Calculated properties

Bi$_{2}$O$_{3}$ (bismuth(III) oxide) in C2/c, no. 15; r²SCANh; volume 16 A^3/atom; vs experiment: Bi2O3 (P-421c): volume 16.91 Å³/atom (diffraction)
HfAl$_{2}$O$_{5}$ in Cmcm, no. 63; r2SCAN meta-GGA; volume 11 A^3/atom